How well do first-principles methods describe C24H14O4 (P-1)?

Volume. Calculations give 9.57 Å³/atom with r2SCAN+rVV10. Measurements give 10.24 Å³/atom (296 K, diffraction).